Au4Ag (R-3m) by PET-MAD-S 1.6 (machine-learned potential) -> V/N 18 Å³/atom
SrCaScGeO₆ (F4̄3m) by MACE-MPA-0 (machine-learned potential) -> V/N 13 Å³/atom
RuFeTe₄ (P2/m), -1% uniaxial strain parallel to [010] by MACE-MPA-0 (machine-learned potential) -> V/N 22 Å³/atom
In₂AlP₂As (P3m1), under 0.5 GPa by DFT (PBE) -> V/N 25 Å³/atom
Li (P63/mmc) by DFT-LDA -> V/N 19 Å³/atom [observed: volume = 21.34 Å³/atom (78 K, diffraction)]
MnFeP₂O₈ (Pmc2₁) by PBE+U -> V/N 12 Å³/atom
Sc₃In₂N₅ (C2/m), +1% uniaxial strain parallel to [001] by DFT (PBE) -> V/N 12 Å³/atom
zinc-blende gallium mononitride, +1% (110) biaxial strain by r²SCAN+D4 -> V/N 11 Å³/atom [observed: unstrained GaN (P63mc): volume = 11.52 Å³/atom (diffraction)]
CoCuAl₃ (I4mm), +1% (001) biaxial strain by DFT (PBE) -> V/N 13 Å³/atom
PdNi₆Cu₂Sn₃ (P3̄m1), under 6 GPa by DFT (PBEsol) -> V/N 13 Å³/atom
Ga₂AlN₃ (C2/m) by PET-OMat-S (machine-learned potential) -> V/N 9 Å³/atom
FeB-type hafnium monosilicide by rev-vdW-DF2 -> V/N 17 Å³/atom [observed: volume = 16.97 Å³/atom (diffraction)]
OsCu₃ (P4/mmm) by PET-OMat-S (machine-learned potential) -> V/N 13 Å³/atom
In₂PAs (Pmn2₁), +1% uniaxial strain parallel to [100] by SevenNet-0+D3(BJ) (machine-learned potential) -> V/N 27 Å³/atom
SnSi₃ (P4̄m2) by DFT (PBE) -> V/N 24 Å³/atom
AgHgIn₆ (P6̄m2), -0.5% (0001) biaxial strain by PET-MAD-S 1.6 (machine-learned potential) (remark: doubtful: it relaxed to a cell whose proportions differ from the given one's by over 8%) -> V/N 24 Å³/atom